| formula | space group | system | method | result | expt. |
|---|---|---|---|---|---|
| orthorhombic Al3NP2 | Imm2, #44 | at p = 20 GPa | PBEsol+D3 | average volume per atom 14.3 Å^3/atom | - |
| rhombohedral CaI2 | R-3m, #166 | - | HSE06+BSE | binding energy of the lowest Q = 0 exciton 0.712 eV; lowest bright exciton energy 4.501 eV; refractive index at 589 nm including excitonic effects 2.165 | CaI2 (P-3m1): refractive index 1.8 (at 410 nm) |
| tetragonal GdOF | P4/nmm, #129 | - | SevenNet-l3i5+D3(BJ) (machine-learned potential) | E_f -3.80 eV/atom | GdOF (R-3m): formation enthalpy -1201 kJ/mol (powder, 298 K, oxide melt drop solution calorimetry) |
| hexagonal-diamond Ge | P63/mmc | +1.5% shear strain between [0001] and [11-20] | MACE-MPA-0+D3(BJ) (machine-learned potential) | lowest optical phonon frequency at Γ (imaginary shown as negative) 73.44 cm⁻¹ | - |